Simulation summary

A substitutional Zn impurity at the In site in cubic Ag1 Cl6 Fr2 In1 (No. 225) (1 of 4 replaced) was studied in r2SCAN0 (remark: doubtful), where its M_tot per cell equals 1 μB.
Within PBEsol, triclinic Al2 Cu8 Ga1 (100) (No. 2) (slab thickness = 3.5 Å) is found to have an electronic density of states near the Fermi level (within about 0.2 eV) of 0.398 states/eV per atom.
The (010) surface of InGa2BAs4 (Cm) (5.9 Å film) was studied in LDA (remark: doubtful: it includes the strain energy of another functional's geometry), where its E_surf equals 0.74 J/m2.
MgAg2SnSe4 (I-42m) was studied in HSE06, where its formation enthalpy equals -0.61 eV/atom.
Within mTASK, D019 Ni3Al (10-10) (slab thickness = 8.7 Å) is found to have a net magnetization of 0.33 μ_B/atom.
Within HSE03, trigonal As2 Ga3 In1 N2 (No. 156) is found to have a calculated band gap Eg of 0.00 eV.
Within PBEsol, orthorhombic Nb2 Pb3 Sn1 (No. 43) is found to have a longitudinal sound velocity vl (polycrystalline) of 3.798 km/s, an aggregate shear-wave velocity VS of 2.056 km/s and a θD^el of 239.5 K.
Within r2SCAN+SOC, the (11-20) surface of CaYPt4Sn2 (P-6m2) (9.0 Å film) (remark: doubtful: it includes the strain energy of another functional's geometry) is found to have an E_surf of 1.19 J/m2.
Within HSE06, GaAl4N5 (Immm) is found to have a lattice parameter a of 2.877 angstrom, a unit-cell parameter b of 4.068 angstrom, a lattice constant c of 14.39 angstrom, a crystal density of 4.883 g/cm^3, an average nearest-neighbor distance of 2.018 angstrom and a shortest interatomic distance of 2.006 angstrom.
Ge substituting for B in SrB2PtO6 (R-3) (7.14% Ge) was studied in HSE06 (remark: doubtful: the run may have ended in a false, metastable or unconverged electronic or spin state), where its calculated largest energy gap near the Fermi level equals 3.220 eV and its calculated energy gap between occupied and unoccupied states equals 0.000 eV.
monoclinic Ge2 O5 Zn1 (No. 15) was studied in MACE-MPA-0 (machine-learned potential), where its formation enthalpy equals -1.72 eV/atom.
Within HSE06, monoclinic Cl6 La1 Rb3 (No. 12) is found to have a calculated band gap Eg of 6.31 eV.
Within mBEEF, orthorhombic Au2 Mg3 Zr1 (110) (No. 26) (slab thickness = 12.1 Å) is found to have a calculated band gap Eg of 0.00 eV.
monoclinic Mg2 S7 Se1 Zn6 (No. 8) was studied in r2SCAN+rVV10, where its calculated largest energy gap near the Fermi level equals 2.546 eV and its calculated energy gap between occupied and unoccupied states equals 2.546 eV.
Within HSE06, a neutral As vacancy (site 3 of 5) in monoclinic Al6 As5 Ga2 Sb3 (No. 8) (32 atoms/cell) (remark: doubtful) is found to have a M_tot per cell of 0.000 μB and a maximum spin magnetic moment on a single atom of 0.000 μB.
Within PBEsol+D3(BJ), a neutral La vacancy (site 2 of 3) in orthorhombic La5 Si2 Te1 (No. 69) (32 atoms/cell) is found to have an electronic density of states near the Fermi level (within about 0.4 eV) of 1.044 states/eV per atom.
A neutral Ba vacancy (site 1 of 2) in hexagonal Ba2 Ir1 O6 (No. 186) (54-atom simulation cell, with respect to the elemental phases) was studied in PBEsol, where its defect formation energy equals 8.39 eV.
Within HSE06, the (001) surface of Sr4IrPd (C2/c) (12.8 Å film) is found to have a work function Φ of 2.50 eV.
Within r2SCAN, monoclinic Ca2 La1 O6 Ru1 (No. 7) (remark: not the ground state) is found to have a maximum spin magnetic moment on a single atom of 1.797 μB.
A substitutional Pt impurity at the Mo site (12-fold site) in tetragonal B2 Mo3 (No. 127) (1 of 18 replaced) was studied in r2SCAN, where its lattice parameter a equals 6.019 angstrom, its lattice constant c equals 3.146 angstrom, its average distance from the impurity site to the 12 nearest atoms equals 2.654 angstrom and its relative change in volume per atom equals -0.070 %.
Experimentally, Ni1 O6 Ta2 (P42/mnm) has an ordered moment of 1.93 μB (for Ni, at 2 K, by neutron diffraction, on a powder). Within r2SCAN, tetragonal Ni1 O6 Ta2 (No. 136) is found to have a maximum spin magnetic moment on a single atom of 1.676 μB.
Within PBEsol, triclinic As3 Be2 Ge1 P1 Si1 (No. 1) is found to have an average volume per atom of 18.7 A^3/atom.
Within r2SCAN, a substitutional Au impurity at the Pt site in monoclinic Ge2 Ni1 Pt1 (No. 11) (with 12.5% gold) is found to have an electronic density of states near the Fermi level (within about 0.4 eV) of 0.344 states/eV per atom.
tetragonal Ge1 Hg2 P4 Si1 (No. 82) was studied in r2SCAN, where its formation enthalpy equals -0.06 eV/atom.
Within HSE06, a neutral Ti vacancy in tetragonal Cu2 Si4 Ti1 Zr1 (No. 99) (32 atoms/cell) is found to have an electronic density of states near the Fermi level (within about 0.4 eV) of 0.324 states/eV per atom.
A sheet of orthorhombic Mo1 Se1 Te3 W1 (No. 31) (1L) was studied in rVV10 (remark: doubtful), where its E_vac − E_VBM equals 5.13 eV.
A neutral Mg vacancy in monoclinic Bi1 Mg2 Na3 O6 (No. 12) (36-atom simulation cell, with respect to the elemental phases) was studied in HSE06 (remark: doubtful: it includes the strain energy of another functional's geometry), where its defect formation energy equals 10.06 eV.
Within AM05, orthorhombic Al8 Ir3 Pt2 Rh3 (No. 42) (remark: doubtful: it includes the strain energy of another functional's geometry) is found to have a formation enthalpy of -0.96 eV/atom.
rhombohedral C1 Ga1 Ti2 (No. 160) was studied in r2SCAN, where its lattice parameter a equals 3.059 angstrom and its lattice constant c equals 20.20 angstrom.
Within HSE06, CoGaGe (Pnma) is found to have an electronic density of states near the Fermi level (within about 0.4 eV) of 0.408 states/eV per atom.
monoclinic Al2 Cu2 Se1 Te3 (No. 5) was studied in r2SCAN, where its lattice parameter a equals 13.12 angstrom, its unit-cell parameter b equals 5.931 angstrom, its lattice constant c equals 5.934 angstrom and its angle β between the conventional lattice vectors a and c equals 116.4 °.
Within Stillinger-Weber (force field), the (010) surface of HgZn3STe3 (Amm2) (8.5 Å film) is found to have an E_surf of 0.59 J/m2.